Calculated properties

| formula | space group | case | functional | remark | result | measured |
|---|---|---|---|---|---|---|
| Mn2Ge | Fmmm | - | r2SCAN | - | volumetric mass density 7.00 g/cm^3; signed distance to the hull of all other phases (positive above) 101 meV per atom; cohesive energy 3.53 eV per atom; density of states at the Fermi level 0.55 per eV per atom | - |
| CsBeBr3 | R3m | (11-23) surface | r²SCAN+rVV10 | - | E_surf 0.19 J/m² | - |
| Sc2GeTe4 | C2/m | temperature: 300 | HSE06 | - | lattice thermal conductivity (LTC) along the highest-LTC direction, HSE06-BTE, 300 K 1.43 W/m·K; HSE06-BTE average κ_lat at 300 K with no isotope scattering 1.10 W/m·K; Γ_4ph/Γ_total of heat-carrying phonons (HSE06, 300 K) 17.92 %; MFP below which phonons contribute 50% of κ_lat at 300 K (HSE06, BTE) 12.3 nm; lattice thermal conductivity along the a axis at 300 K from the Boltzmann transport equation with HSE06 0.81 W/m·K; κph,b (300 K, HSE06 BTE) 1.43 W/m·K | - |
| In3VO6 (indium vanadium oxide) | R3 | temperature: 300 | Boltzmann equation in r²SCAN+U | without scattering by spins | κl,avg at T = 300 K from r²SCAN+U 6.60 W/m·K; lowest directional κL at 300 K (r2SCAN+U, phonon BTE) 6.46 W/m·K; κ_lat anisotropy ratio (max/min) at 300 K from BTE calculations using r2SCAN with a Hubbard U correction 1.08 | - |
| NbCoB2 (niobium cobalt boride) | Pnma | - | r2SCAN | - | volume per atom 9.5 Å³ per atom | volume = 9.72 Å³/atom (diffraction) |
| Ba2LuSbO6 | Fm-3m | - | r²SCAN0 | - | optical dielectric constant 3.67; lowest zone-center optical phonon frequency 80 cm⁻¹; highest Γ-point phonon frequency including LO–TO splitting 799 cm⁻¹ | - |
| Ho4GaS3 (holmium gallium sulfide) | Pm-3m | (100) slab | r2SCAN | - | E_surf 0.81 J/m² | - |
| TiFe2B4 (titanium iron boride) | Immm | - | r2SCAN | - | ΔHf -0.58 eV per atom | - |
| Sn(SeO4)2 | C2/c | temperature: 300 | Boltzmann equation in the hybrid HSE06+D3 | - | direction-averaged lattice thermal conductivity κ_lat at 300 K from the HSE06 phonon BTE 1.81 W/m·K; lowest principal lattice thermal conductivity (LTC) at 300 K from an HSE06 phonon BTE calculation 0.67 W/m·K; κL,max/κL,min at 300 K (HSE06, BTE) 5.45; HSE06-BTE average phonon linewidth normalized by frequency at 300 K 2.59 %; κC/(κP + κC) at 300 K (phonon BTE, HSE06) 10.73 % | - |
| ZrSiSe | P4/nmm | - | r²SCAN+rVV10 | - | bulk modulus B 107 GPa | bulk modulus = 80 GPa (tetragonal P4/nmm, 298 K, Birch-Murnaghan fit, B0' = 16, high-pressure synchrotron XRD) |
| Ca3SnH2 (calcium tin hydride) | Cmcm | (110) slab, alternative termination | r2SCAN | - | E_surf 0.90 J/m² | - |
| CaRhBi2 | Cmcm | - | r2SCAN | - | volumetric mass density 8.52 g/cm^3; signed distance to the hull of all other phases (positive above) 139 meV per atom; cohesive energy 3.46 eV per atom; density of states at the Fermi level 0.40 per eV per atom | - |
| MgCdTe2 | P-4m2 | (001) surface | r²SCAN+rVV10 | - | E_surf 0.46 J/m² | - |
| ScAlO3 (scandium aluminum oxide) | R-3 | - | r2SCAN | - | volume per atom 10.0 Å³ per atom | ScAlO3 (Pnma): volume = 9.30 Å³/atom (diffraction) |
| Na4CrO5 (sodium chromium oxide) | I4 | (130) slab, spin polarisation off | r2SCAN | - | E_surf 0.36 J/m² | - |
| nordenskiöldine (CaSn(BO3)2) | - | (01-12) slab | r2SCAN | - | E_surf 0.94 J/m² | - |
| roquesite (CuInS2) | - | temperature: 300 | r2SCAN | - | lattice thermal conductivity κL in the c direction at 300 K from the phonon BTE with the r2SCAN functional 9.65 W/m·K | thermal conductivity = 0.037 W/(cm K) (chalcopyrite) |
| MgZrO3 | R3c | - | HSE06 | - | highest Γ-point phonon frequency without LO–TO splitting (HSE06) 752 cm⁻¹; Raman scattering efficiency of the strongest peak above 50 cm⁻¹ (HSE06) 34.1 10⁻⁹ per cm and steradian; total Raman scattering efficiency above 50 cm⁻¹ (HSE06, LO modes excluded) 240.9 10⁻⁹ per cm and steradian; fraction of the total integrated Raman intensity in the strongest peak (HSE06) 14 % | - |
| Sr2Co(SO3)3 | P-1 | - | Boltzmann equation in r²SCAN+U | - | κC/(κP + κC) at T = 300 K (r2SCAN+U phonon BTE) 26.96 %; mean phonon Γ/ω (r2SCAN+U, 300 K) 4.0 % | - |
| Cu2HgSnSeS3 | Cm | temperature: 300 | Boltzmann equation in the hybrid HSE06 | - | direction-averaged lattice thermal conductivity κ_lat at 300 K from the HSE06 phonon BTE 2.34 W/m·K; lowest principal lattice thermal conductivity (LTC) at 300 K from an HSE06 phonon BTE calculation 2.01 W/m·K; κL,max/κL,min at 300 K (HSE06, BTE) 1.27; HSE06-BTE average phonon linewidth normalized by frequency at 300 K 4.09 %; κC/(κP + κC) at 300 K (phonon BTE, HSE06) 4.25 % | - |
| P2Te2O9 | Cc | - | HSE06 | - | calculated energy gap 5.05 eV | band gap = 4.3 eV |
| SrMnSb2 (strontium manganese antimonide) | P4/nmm | - | r²SCAN+DMFT at 600 K with a fixed double counting | with mostly assumed scattering, and sensitive to the k-mesh | thermoelectric power factor S²σ of the paramagnetic phase at 600 K from DMFT 4.3 μW/(cm K²) | - |
| (041)-oriented HoGeSi surface | Cmcm | - | r2SCAN | - | workfunction 4.32 eV | - |
| MnSb2O4 | P42/mbc | - | r²SCAN+U | without scattering by spins | a-axis lattice thermal conductivity κ_lat at 300 K (r2SCAN+U, phonon BTE) 2.44 W/m·K; r2SCAN+U phonon thermal conductivity in the b direction at 300 K from the Boltzmann transport equation 2.44 W/m·K; κph ∥ c (300 K, BTE, r2SCAN with Hubbard U) 3.42 W/m·K; largest principal value of the r2SCAN+U BTE lattice thermal conductivity tensor at 300 K 3.42 W/m·K; directionally averaged isotopically pure lattice thermal conductivity κ_lat at 300 K from the Boltzmann transport equation with r²SCAN+U 2.79 W/m·K | - |